Simulation summary

Formula & Symmetry & Case & experiment & Theory & Remark & Result \\
\hline
lithium niobite & P6$_3$/mmc, No. 194 & - & - & r²SCAN, averaged at 300 K & - & average effective mass of holes 0.72 mₑ \\
Ba2GeBr6 & P31m & - & - & r²SCAN+rVV10 & - & V/N 31 Å3/atom \\
Ca$_5$Al$_2$Sb$_6$ & Pbam, No. 55 & - & band gap = 0.5 eV, optical gap = 0.65 eV (Ca5Ga2As6 type, optical absorption) & DFT-HSE06 & - & calculated E$_g$ (direct) 0.63 eV; calculated E$_g$^SOC 0.56 eV \\
Nb$_2$CSb$_2$ & R-3m, No. 166 & - & - & vdW-DF-cx & - & total magnetic moment per atom 0.0 Bohr magnetons per atom \\
MgPd2Sn & P63/mmc & - & - & DFT-r2SCAN & - & width of the spectral range with hyperbolic behavior 0.00 eV; chroma C* 1; L* 77; redness (a*) 1; CIE b* -1; lowest principal plasma energy 5.16 eV \\
CBBF & R32, No. 155 & - & optical gap = 8.23 eV (UV absorption edge) & DD-r²SCANH with spin-orbit coupling & - & calculated band gap 10.6 eV \\
AgAu$_4$ & I4/m, No. 87 & - & - & DFT-r2SCAN & - & total magnetic moment per atom 0.0 Bohr magnetons per atom \\
dimanganese arsenide & P4/nmm, No. 129 & - & ordered moment = 3.7 μB (tetragonal, powder, for Mn, Mn(I) site, neutron diffraction) & DFT-r2SCAN & the magnetic order is undecided & maximum on-site magnetic moment 3.99 μB; J$_s$ 0.00 T; absolute DOS spin polarization at E$_F$ 0.0 %; energy by which FM order is favored over the best competing order -121 meV per magnetic atom \\
lead chlorofluoride & F-43m, No. 216 & - & PbClF (matlockite, P4/nmm): density = 7.111 g/cm³ (calculated from cell, X-ray) & DFT-PBEsol & - & crystal density 6.33 g/cm^3 \\
CaFe2O4-type strontium yttrium oxide & - & - & - & DFT-r2SCAN & without LO-TO splitting & highest optical phonon frequency at Γ 617 1/cm \\
Mo$_2$H$_3$ & P-4m2, No. 115 & - & - & DFT-r2SCAN & - & enthalpy of formation 0.1 eV per atom \\
Ta3Te4 & P63/m & element: Te & - & r²SCAN+rVV10, harmonic & - & softest optical mode frequency at the Γ point (r2SCAN, negative for an unstable mode) 48 1/cm; r2SCAN maximum zone-center phonon frequency without the nonanalytic correction 207 1/cm; r2SCAN minimum phonon frequency ω$_{min}$ over cell-doubling modes (< 0 if imaginary) 24 1/cm; phonon ω$_{min}$ (r2SCAN, negative if imaginary, else 0) 0 1/cm; max. phonon freq. (r2SCAN) 207 1/cm; mean vibrational frequency from the r²SCAN functional 127 1/cm \\
AgPbBr$_3$ & R3c, No. 161 & - & - & DD-r²SCANH with spin-orbit coupling & - & excess of the smallest direct bandgap over the fundamental bandgap at the DD-r2SCANH level 0.07 eV \\
ReB$_2$C & C2/m, No. 12 & - & - & time-dependent LDA & - & position of the main maximum of −Im(1/ε) in TD-DFT 27.0 eV \\
LiMg$_3$ & Fm-3m, No. 225 & - & - & PBEsol with the coupling to phonons & - & Sommerfeld coefficient 3.77 mJ/(mol K²) \\
ZrV$_2$H$_3$ & P4/nmm, No. 129 & - & - & DFT-r2SCAN & - & highest Γ-point phonon frequency without LO–TO splitting 1345 1/cm; frequency of the lowest-lying optical mode 88 1/cm; H vibrational wavenumber (in phase with its own images) 1207 1/cm \\
KAuPo & Pmma, No. 51 & gap: HSE06, wavelength: 589, thickness: 500 & - & PBEsol with independent particles and HSE06's gap, where absorption reaches 1 per μm & by direct transitions alone, 0.92 eV above the indirect gap & absorption onset (α = 1 μm⁻¹) 2.63 eV \\
(SCl2)(Br2) & Pmmn & - & - & DD-r²SCANH with spin-orbit coupling & - & excess of the smallest direct bandgap over the fundamental bandgap at the DD-r2SCANH level 0.00 eV \\
Cu$_2$BeF$_6$ & Pnma, No. 62 & - & - & r²SCAN+rVV10 & - & enthalpy of formation -2.4 eV per atom \\
YGaTeO$_6$ & P312, No. 149 & wavelength: 1064 & - & crystal optics for second-harmonic generation (r²SCAN's bands, shifted to HSE06's gap) & - & birefringence at 1064 nm 0.070; shortest phase-matched second-harmonic wavelength 324 nm \\
CsNi2Sb2 & C2/m & - & - & DFT-r2SCAN & - & enthalpy of formation -0.3 eV per atom \\
SnTe2 & P3m1 & - & - & DFT-r2SCAN & - & crystal density 6.25 g/cm^3; decomposition energy (negative if stable) 38 meV per atom; E$_{coh}$ 2.74 eV per atom; Fermi-level density of states 0.07 per eV per atom \\
lead cyanamide & Pnma, No. 62 & - & - & r²SCAN+rVV10 & without LO-TO splitting & highest optical phonon frequency at Γ 2011 1/cm \\
SrCuScSe$_3$ & Cmcm, No. 63 & - & - & DFT-HSE06 & - & calculated band gap 1.6 eV \\
Zn$_2$SbBF$_4$ & Pna2$_1$, No. 33 & - & - & r²SCAN+rVV10 with independent particles and HSE06's gap & - & ε$_∞$ (IPA) 4.21; V-number 11.1; polarization anisotropy of the absorption onset 0.19 eV; absorption coefficient at 589 nm 0.00 per μm \\
KBi2Te4 & P4/mmm & - & - & vdW-DF-cx & - & total magnetic moment per atom 0.0 Bohr magnetons per atom \\
BaNi$_2$Ge & P6$_3$/mmc, No. 194 & - & - & phonons alone in r²SCAN, at 300 K & - & mean free path of conduction electrons at 300 K with the r2SCAN meta-GGA 5.3 nm \\
Y$_2$CuAl$_3$ & P3m1, No. 156 & - & - & DFT (LDA) & - & crystal density 4.58 g/cm^3; Fermi-level density of states 0.41 per eV per atom \\
K$_4$ZnP$_2$ & R-3m, No. 166 & - & - & DFT-HSE06 & - & calculated band gap 1.7 eV \\
LiYF4 & P4/nbm & - & LiYF4 (I41/a): optical gap = 10.7 eV (single crystal, reflection spectra) & DFT-HSE06 & - & calculated band gap 9.7 eV \\
LiHgCO$_3$ & P-1, No. 2 & - & - & DFT-HSE06 & - & enthalpy of formation -1.4 eV per atom \\
Na$_2$PtC$_2$ & P-3m1, No. 164 & - & - & r²SCAN+rVV10 & - & calculated E$_g$ (direct) 0.47 eV \\